First-principles data

ordered LiBa0.5Sr0.5As [P-3m1, #164] by N12 → frequency of the lowest Γ-point optical mode (negative values denote imaginary frequencies) 68.53 1/cm
Rh6CuNiAl4 [I4/mmm, #139], under biaxial strain of -2.25% in the (100) plane by PET-OMat-S (machine-learned potential) → frequency of the lowest Γ-point optical mode (negative values denote imaginary frequencies) 58.48 1/cm
ordered In0.25Ga0.75P0.5Sb0.5 [R3m, #160] by DFT (PBEsol) → frequency of the lowest Γ-point optical mode (negative values denote imaginary frequencies) 27.46 1/cm
rhombohedral bismuth triselenide, uniaxial strain ∥ [11-20]: +1.2% by r²SCAN+D3(BJ) → frequency of the lowest Γ-point optical mode (negative values denote imaginary frequencies) 39.64 1/cm
BSeCl [Amm2, #38], uniaxial strain ∥ [010]: -1% by DFT-LDA → frequency of the lowest Γ-point optical mode (negative values denote imaginary frequencies) 69.30 1/cm
Cs2RbTlPd2S4 [Cm, #8], strained +2.25% in shear between [001] and [010] by DFT (r2SCAN) → frequency of the lowest Γ-point optical mode (negative values denote imaginary frequencies) 34.14 1/cm, mean electronic dielectric constant ε∞ 6.230, static refractive index n(0) averaged over directions 2.496
magnesium gallium selenide [Fd-3m, #227] by DFT (PBEsol) → frequency of the lowest Γ-point optical mode (negative values denote imaginary frequencies) 50.56 1/cm, signed birefringence (nε − nω) 0.000 [experiment: MgGa2Se4 (I-4): size of the birefringence = 0.048 (at 546 nm, polarizing microscope with Berek compensator)]
KNaSe [P4/nmm, #129] by DFT (PBEsol) → frequency of the lowest Γ-point optical mode (negative values denote imaginary frequencies) 80.20 1/cm, mean electronic dielectric constant ε∞ 3.971, static refractive index n(0) averaged over directions 1.993, signed birefringence (nε − nω) -0.013
In3SbSe2 [Immm, #71], under 0.5 GPa by DFT (r2SCAN) → frequency of the lowest Γ-point optical mode (negative values denote imaginary frequencies) 37.50 1/cm
caesium azide [R-3m, #166] by PET-OMAD-S (machine-learned potential) → frequency of the lowest Γ-point optical mode (negative values denote imaginary frequencies) 100.1 1/cm
TiSi2C3 [P3m1], +1% biaxial strain in the (10-10) plane by DFT (PBEsol) → frequency of the lowest Γ-point optical mode (negative values denote imaginary frequencies) 127.9 1/cm, lattice thermal conductivity (κxx + κyy + κzz)/3 at 300 K 118.4 W m⁻¹ K⁻¹, 300 K lattice thermal conductivity (LTC) transverse to the c axis 150.1 W m⁻¹ K⁻¹, c-axis phonon thermal conductivity κph at T = 300 K 55.01 W m⁻¹ K⁻¹, average lattice thermal conductivity of the isotopically pure crystal at 300 K 133.2 W m⁻¹ K⁻¹
ordered Cd0.25Hg0.25Zn0.5Te [P-42m, #111] by DFT (PBEsol) → frequency of the lowest Γ-point optical mode (negative values denote imaginary frequencies) 27.66 1/cm
AgTaCl6 [R-3, #148], under biaxial strain of +1.5% in the (0001) plane by DFT (PBEsol) → frequency of the lowest Γ-point optical mode (negative values denote imaginary frequencies) 43.59 1/cm
Ba2YAg5S6 [C2/m] by DFT (r2SCAN) → frequency of the lowest Γ-point optical mode (negative values denote imaginary frequencies) 31.96 1/cm, mean electronic dielectric constant ε∞ 6.449, static refractive index n(0) averaged over directions 2.539
LaPdZnPb2 [I-4m2] by optB88-vdW → frequency of the lowest Γ-point optical mode (negative values denote imaginary frequencies) -58.24 1/cm
PdZrF6 [R-3, #148] by DFT (PBEsol) → frequency of the lowest Γ-point optical mode (negative values denote imaginary frequencies) 16.63 1/cm